tetragonal ZrHfO4 [I-4m2]
functional: GGA-PBE
min. optical phonon freq. at Γ (imag. as negative): 127.1 cm⁻¹
mean high-frequency relative permittivity: 4.258
direction-averaged n(0): 2.063
double refraction (ne − no): -0.032

Cs2YAgF6 [Fm-3m]
functional: r²SCAN
remark: without LO-TO splitting
highest Γ-point phonon frequency: 495 cm⁻¹

tetragonal HfZr3O8 [P-42m]
functional: r2SCAN+D3(BJ)
min. optical phonon freq. at Γ (imag. as negative): 94.17 cm⁻¹
mean high-frequency relative permittivity: 5.001
direction-averaged n(0): 2.236
double refraction (ne − no): -0.119

B2 RuTi [Pm-3m]
functional: GGA-PBEsol
average DOS within approximately ±0.2 eV of the Fermi level: 0.244 states/eV per atom
mean Fermi speed: 7.504 10⁵ m/s

D023 zirconium trialuminide [I4/mmm]
functional: TPSS
ΔHf: -0.50 eV per atom
experiment: formation enthalpy = -196 kJ/mol (Knudsen effusion)

orthorhombic Ba3B2As4 [P2_12_12_1], at 8 GPa
functional: GGA-PBEsol
b-axis length: 12.85 Å
c-axis length: 15.85 Å
calculated density: 5.639 g cm⁻³
nearest-neighbor distance averaged over all atoms: 2.249 Å
minimum first-shell coordination distance d_min of B: 1.846 Å
longest B–neighbour distance in the first coordination sphere: 1.907 Å

rhombohedral Nb2Ni3Ag [R-3m]
functional: GGA-PBE
net spin moment: 0.27 μB/atom

trigonal CdTaSb2 [P3m1]
functional: RPBE
average DOS within approximately ±0.2 eV of the Fermi level: 0.885 states/eV per atom
mean Fermi speed: 1.632 10⁵ m/s

monoclinic GaAl3AsSb3 [Cm], +2% biaxial strain in the (100) plane
functional: PBE+D3(BJ)
remark: doubtful: the gap is so narrow that the bands may be inverted
average electron effective mass: 0.05 m_e

CuGaO2 [R3m], at 6 GPa
functional: PBE+D3(BJ)
average DOS within approximately ±0.2 eV of the Fermi level: 0.365 states/eV per atom
mean Fermi speed: 1.757 10⁵ m/s

hexagonal AlCN2 [P6_3/mmc], on the lattice of InCN2
functional: GGA-PBEsol
nearest-neighbor distance averaged over all atoms: 1.550 Å
average nearest-neighbor distance at the 6-coordinate Al site: 2.424 Å

W2Se3Te [P3m1], at 4 GPa
functional: mBJ
average electron effective mass: 0.46 m_e

TiNbCSi [R3m]
functional: LAK
remark: doubtful: it includes the strain energy of another functional's geometry
ΔHf: -0.54 eV per atom

trigonal Hf4Mo2BN [P-3m1], at 16 GPa
functional: GGA-PBE
average DOS within approximately ±0.2 eV of the Fermi level: 0.781 states/eV per atom

Au2Pd2SnSb [Pmm2], on the lattice of Au2In2SnSb
functional: GGA-PBE
theoretical bandgap energy: 0.00 eV

monoclinic In3Ga3P2As4 [Cm]
functional: HSE
theoretical direct band gap: 0.784 eV

rhombohedral Zn3GeO4 [R3m]
functional: DFT-LDA
remark: doubtful: it includes the strain energy of another functional's geometry
ΔHf: -1.44 eV per atom

TiFeO3 [R3m]
functional: vdW-DF-C09
net spin moment: 0.00 μB/atom

SnZnO2 [P4mm]
functional: rev-vdW-DF2
average electron effective mass: 0.34 m_e

tetragonal germanium oxide
functional: rigid-ion Morse (force field)
bulk modulus B: 282 GPa
experiment: bulk modulus = 258 GPa (argutite, isothermal)

orthorhombic PtNiAl2 [Pmn2_1], +1.5% biaxial strain in the (100) plane, other dimensions held
functional: GGA-PBE
nearest-neighbor distance averaged over all atoms: 2.527 Å
minimum first-shell coordination distance d_min of Pt: 2.555 Å
longest Pt–neighbour distance in the first coordination sphere: 2.839 Å

InScO3 [P63/mmc]
functional: GGA-PBEsol
V/N: 12.8 Å^3/atom

monoclinic LiAgCO3 [P2_1], P21 order with 67% unlike pairs
functional: HSE06@PBE
theoretical bandgap energy: 3.41 eV

orthorhombic tantalum(V) oxide [Pmmn]
functional: optB88-vdW
theoretical direct band gap: 2.911 eV
experiment: Ta2O5 (Amm2): band gap = 4.0 eV (powder, diffuse reflectance)

monoclinic TaVF [Cm]
functional: DFT-LDA
unit-cell parameter a: 4.373 Å
b-axis length: 3.059 Å
c-axis length: 5.823 Å
calculated density: 10.76 g cm⁻³
nearest-neighbor distance averaged over all atoms: 2.113 Å
angle between the a and c axes of the conventional cell: 96.17 °

Ba2TiZrO6 [P4mm]
functional: r²SCAN
theoretical direct band gap: 2.916 eV

tetragonal HfZrSi2O8 [I-4m2]
functional: GGA-PBEsol
unit-cell parameter a: 6.608 Å
c-axis length: 5.986 Å
calculated density: 5.767 g cm⁻³
nearest-neighbor distance averaged over all atoms: 1.720 Å
minimum first-shell coordination distance d_min of Zr: 2.122 Å
longest Zr–neighbour distance in the first coordination sphere: 2.262 Å

hexagonal HfW2MoN4 [P-6m2], +1% uniaxial strain along [0001]
functional: GGA-PBEsol
V/N: 10.4 Å^3/atom

trigonal TiSnS4 [P-3m1], +1.6% biaxial strain in the (0001) plane, other dimensions held
functional: GW (G₀W₀@PBE)
theoretical bandgap energy: 1.19 eV

trigonal InAlP2 [P3m1]
functional: GGA-PBE
εs: 11.9

rhombohedral BiAuNAs [R3m], at 3 GPa
functional: MACE-MPA-0 (machine-learned potential)
V/N: 21.0 Å^3/atom

hexagonal CaCdGeP2 [P6_3mc], +2% uniaxial strain along [11-20]
functional: SevenNet-l3i5 (machine-learned potential)
strain energy per atom: 1.287 meV atom⁻¹
uniaxial stress (tension positive): 0.883 GPa